[r2SCAN+D3(BJ)] Y5InN6 (space group P2/m), +2.4% biaxial strain parallel to (010): computed lowest direct band-gap energy E_dir = 0.975 eV
[RS-DDH] K2MgGeSe4 (space group I-42m): computed E_gap = 3.4 eV
[DFT-r2SCAN] VZrCrRu (space group P4mm), using the TaZrCrRu cell parameters (remark: doubtful): nearest-neighbor distance averaged over all atoms = 2.715 Å, mean V-site bond distance (CN = 8) = 2.674 Å
[B1WC] KClF (space group I4/mmm): computed lowest direct band-gap energy E_dir = 4.571 eV
[DFT-PBEsol] rubidium hydrogen sulfide (space group P21/m), using the CsHS cell parameters (remark: without LO-TO splitting): highest phonon wavenumber at q = 0 (without LO–TO splitting) = 2567 cm-1
[DFT-HSE06] In2Al4P5As (space group P3m1): computed lowest direct band-gap energy E_dir = 2.384 eV
[SG4] TiAuZnAl (space group Pmmm): lowest zone-center optical phonon frequency (negative if imaginary) = 100.6 cm-1
[DFT (LDA)] BaRhSi3 (space group Fmm2): DOS within ~0.4 eV of EF = 0.423 states/eV per atom
[BEEF-vdW] Mg2La2Pd (space group I4/mmm): volume per atom = 28 Å3/atom
[DFT-PBEsol] stannite copper manganese tin selenide, +2% biaxial strain parallel to (001): computed E_gap = 0.0 eV; vs observed: unstrained Cu2MnSnSe4 (kesterite, I-4): band gap 0.88 eV (direct)
[TM] rocksaline MgMoN2, under uniaxial strain of -2% in the [0001] direction: volume per atom = 9 Å3/atom; vs observed: unstrained MgMoN2 (P63/mmc): volume 9.68 Å³/atom (298 K, diffraction)
[DFT-HSE06] L12 PtFe3 (space group Pm-3m) (remark: doubtful: the run may have ended in a false, metastable or unconverged electronic or spin state): DOS within ~0.4 eV of EF = 0.633 states/eV per atom, spin polarisation of the electronic states near the Fermi level = -73.21 %, highest phonon frequency at q = 0 for the cell used in the calculation = 246.2 cm-1